Simulation summary

When Ge2TeSSe2 (P21) is calculated with PET-MAD-S 1.6+D3(BJ) (machine-learned potential), the atomic volume is 28.4 Å3/atom.
When EuF3 (Pnma) is measured, the volume is 12.74 Å³/atom (diffraction). We ran DFT (PBEsol) on orthorhombic europium(III) fluoride and found that its atomic volume is 12.5 Å3/atom.
When Au₃YCa₂ (Cmmm, No. 65) is calculated with PET-OMAD-S (machine-learned potential), the atomic volume is 22.6 Å3/atom.
We ran PET-OMat-S (machine-learned potential) on InWO₄ (C2/m, No. 12) (remark: doubtful: it relaxed to a cell whose proportions differ from the given one's by over 8%) and found that its atomic volume is 12.7 Å3/atom.
We ran HISS on AuCaBaO₂Cl (P2/m, No. 10) and found that its atomic volume is 22.3 Å3/atom.
We ran r2SCAN meta-GGA on In₈PtPd₃Zr₄ (I4/mmm, No. 139) and found that its atomic volume is 19.7 Å3/atom.
When RuTi₃ (Immm, No. 71) is calculated with r2SCAN meta-GGA, the atomic volume is 15.7 Å3/atom.
When ordered Na₀.₅Li₀.₅O (P6̄m2, No. 187) is calculated with optB88-vdW, the atomic volume is 11.0 Å3/atom.
When Zr2ZnN (R-3m) is calculated with DFT (PBEsol), the atomic volume is 15.7 Å3/atom.
When GaFeGe (Fddd, No. 70) is calculated with r2SCAN meta-GGA, the atomic volume is 14.3 Å3/atom.
We ran r²SCAN+rVV10 on Ga₂Ni₃Sc (P6₃/mmc, No. 194) and found that its atomic volume is 13.3 Å3/atom.
Experimentally, NiTa2 (I4/mcm) has a volume of 15.55 Å³/atom (diffraction). When CuAl2-type NiTa₂ is calculated with PET-OMat-S (machine-learned potential), the atomic volume is 15.6 Å3/atom.